At the MACE-MPA-0 (machine-learned potential) level, AlIn2PAs2 [Pm, monoclinic] (ε_[001] = +2%, uniaxial) shows a volume of 26.6 Å³/atom.
In experiments on unstrained C16H24Cl2N2O4 (P-1), the volume is 8.71 Å³/atom (100 K, diffraction). According to HSE06+D3, C16H24Cl2N2O4 [P-1] (-2% biaxial strain in the (001) plane) has a volume of 8.5 Å³/atom.
At the r2SCAN+rVV10 level, PdSiSe3 [C2/m, monoclinic] shows a volume of 23.9 Å³/atom.
At the PBE0 level, AlNaMg2Se4 [I-42m, tetragonal] shows a calculated band gap of 4.21 eV.
At the PBEsol+D3(BJ) level, BeCaAsH [P3m1, trigonal] shows a formation energy of -0.81 eV/atom.
According to r2SCAN meta-GGA, Y2La2Ge2O [I4/mmm, tetragonal] has a formation energy of -1.59 eV/atom.
At the r2SCAN meta-GGA level, Sn3NiCr2 [Cmmm, orthorhombic] shows a density of 7.350 g/cm³, a mean distance to the nearest neighbour of 2.704 Å, a lattice constant a of 5.710 Å, a lattice constant b of 9.168 Å, a lattice constant c of 4.478 Å and a mean distance from the Cr site to its 10 nearest neighbours of 2.756 Å.
In the lab, O (solid) shows a density of 1.568 g/cm³ (0 K). At the HSE06+D3 level, oxygen (O) [P42/mnm, tetragonal] shows a lattice constant c of 3.606 Å and a density of 1.390 g/cm³.
According to PET-MAD-S 1.6 (machine-learned potential), CdPb5Se3S3 [P4/mmm, tetragonal] (remark: without LO-TO splitting) has a highest zone-center phonon frequency of 199 cm-1.
Measurements on unstrained Mn0.5Cd0.5S (alloy) find an optical gap of 2.24 eV (powder, direct-gap plot, (αhν)^2, diffuse reflectance Tauc plot). At the HSE06 hybrid DFT level, CdMnS2 [Cm] (-1% biaxial strain in the (100) plane) shows a calculated band gap of 2.72 eV.
According to MS0, U2Cr3Si [P63/mmc] has a calculated band gap of 0.00 eV.
According to r2SCAN meta-GGA, ZnRu3Zr8 [P4/mmm, tetragonal] (remark: without LO-TO splitting) has a highest zone-center phonon frequency of 244 cm-1.
At the r2SCAN+D3(BJ) level, C4H10N4O2 [P-1, triclinic] (at a pressure of 1 GPa) (remark: doubtful: the cells may differ in a second way, such as a distortion that only some of them made, so their differences needn't come from the stated change) shows a hole mass (harmonic mean over directions) of 5.349 m_e.
According to Stillinger-Weber (force field), Hg4SSe2Te [P-4m2, tetragonal] (remark: without LO-TO splitting) has a highest zone-center phonon frequency of 333 cm-1.
According to PBEsol+DMFT, HfNbS4 [P2/m] has a largest lasting moment of a d shell in the paramagnet of 0.207 μB, a largest instantaneous moment of a d shell of 1.674 μB and a mass enhancement of the quasiparticles of 1.122.
In experiments on Au2U (P-3m1), the volume is 20.30 Å³/atom (diffraction). According to DFT (PBEsol), Au2U [Cmcm, orthorhombic] has a volume of 20.9 Å³/atom.
At the evGW0@r2SCAN level, LiYBaS3 [P21/m, monoclinic] shows a calculated band gap of 3.30 eV.
According to GFN1-xTB (tight binding), SnGe8Si3 [P3m1, trigonal] (remark: without LO-TO splitting) has a highest zone-center phonon frequency of 365 cm-1.
At the DFT (PBEsol) level, gamma-manganous sulfide (at a pressure of 2 GPa) (remark: not the ground state) shows an orbital moment of the most magnetic element of 0.006 μB.
At the HSE06 hybrid DFT level, vanadium(II) oxide (VO) [F-43m, cubic] (remark: not the ground state) shows a calculated band gap of 0.00 eV.
According to DFT (PBEsol), Hg2MgPb3Te6 [Cmmm, orthorhombic] has a volume of 30.1 Å³/atom.
At the rSCAN level, Pb3Ti5 [P63/mcm, hexagonal] (ε_[0001] = -1.2%, uniaxial) shows a density of states within about 0.4 eV of the Fermi level of 0.948 states/eV per atom.
At the DFT (PBEsol) level, Cs2LiCrH6 [P-3m1] (spins ferromagnetic) shows a formation energy of -0.24 eV/atom.
At the r2SCAN meta-GGA level, MgPb3S4 [Pmm2, orthorhombic] shows a density of 6.336 g/cm³, a mean distance to the nearest neighbour of 2.683 Å, a lattice constant a of 4.157 Å, a lattice constant b of 11.54 Å, a lattice constant c of 4.228 Å and a mean distance from the Mg site to its 4 nearest neighbours of 2.563 Å.
At the r2SCAN meta-GGA level, CuNaPb2S2F2 [P-4m2, tetragonal] (remark: doubtful) shows a hole mass (harmonic mean over directions) of 1.323 m_e.
At the r2SCAN+D3(BJ) level, C2MgN2Se2 [P21/c, monoclinic] (at a pressure of 1.5 GPa) (remark: doubtful) shows a mean electron effective mass of 1.69 m_e.
According to HSE06 hybrid DFT, Sr4PBr5 [C2/m, monoclinic] has a calculated band gap of 2.86 eV.
At the DFT (PBEsol) level, Cu5AgNi2 [C2/m, monoclinic] shows a density of states within about 0.2 eV of the Fermi level of 0.553 states/eV per atom, a spin polarisation near the Fermi level of -5.53 % and a largest spin moment on one atom of 0.099 μB.
At the r2SCAN meta-GGA level, PtRu [Pm-3m, cubic] (in the RuAl lattice) (remark: doubtful) shows an elastic constant C11 of 324.8 GPa.
According to r2SCAN+rVV10, Pd6FeHf [P4/mmm, tetragonal] (-1.6% (001) biaxial strain) has a net magnetic moment of 0.56 μB/atom.
At the PET-OMAD-S (machine-learned potential) level, RuY [Pm-3m, cubic] shows a formation energy of -0.22 eV/atom.
According to r2SCAN-L, BiZnSc [I4/mmm, tetragonal] has a volume of 23.4 Å³/atom.